| Formula | Space group | Theory | Remark | Enthalpy of formation [eV atom⁻¹] | measured |
|---|---|---|---|---|---|
| LuAu2 | I4/mmm | AM05 | - | -0.84 | - |
| β-AgI | P6<sub>3</sub>mc | PBE+D3 | - | -0.15 | formation enthalpy -14.9 kcal/mol, or -0.323 eV/atom (hexagonal) |
| rhombohedral TiF<sub>3</sub> | - | PET-OMat (a learned potential that was trained on PBE), at its own relaxed structure and not DFT's | in space group Pm-3m | -3.33 | formation enthalpy -335.2 kcal/mol (298 K) |
| rock-salt NaH | - | PBEsol | - | -0.22 | formation enthalpy -13.7 kcal/mol (rock-salt, 298 K) |
| orthorhombic LaFeO<sub>3</sub> | Pnma | BEEF-vdW | - | -2.47 | formation enthalpy -1351 kJ/mol (compiled experimental thermochemistry) |
| zinc-blende GaAs | F-43m | vdW-DF2 | - | -0.33 | formation enthalpy -0.384 eV/atom (zincblende, 298.15 K) |
| La<sub>3</sub>Ni | Pnma | r2SCAN | - | -0.17 | formation enthalpy -0.135 eV/atom |
| δ-CsPbI3 | Pnma | r2SCAN+rVV10 | - | -1.20 | formation enthalpy -538.9 kJ/mol (solution calorimetry in DMSO) |
| matlockite-type LaOCl | - | LDA | - | -3.48 | formation enthalpy -243.9 kcal/mol, or -3.526 eV/atom (298 K) |
| wurtzite ZnS | P6<sub>3</sub>mc | rev-vdW-DF2 | - | -0.85 | ZnS (F-43m): formation enthalpy -205.98 kJ/mol (298 K, more stable of two crystalline forms) |
| NaIn(TeO<sub>3</sub>)<sub>2</sub> | Pbca | rev-vdW-DF2 | - | -1.42 | - |
| LuNi<sub>2</sub>B<sub>2</sub>C | I4/mmm | rVV10 | - | -0.46 | - |
| bixbyite-type Tm<sub>2</sub>S<sub>3</sub> | - | r2SCAN+D3 | - | -2.42 | - |
| cubic SiP<sub>2</sub> | - | vdW-DF-cx | - | -0.20 | - |
| BaV<sub>2</sub>O<sub>5</sub>(SeO<sub>3</sub>) | Pnma | vdW-DF3-opt2 | - | -2.31 | - |
| A-type Pr<sub>2</sub>O<sub>3</sub> | P-3m1 | optB88-vdW | - | -3.57 | formation enthalpy -1820 kJ/mol (A-type (hexagonal), 298.15 K) |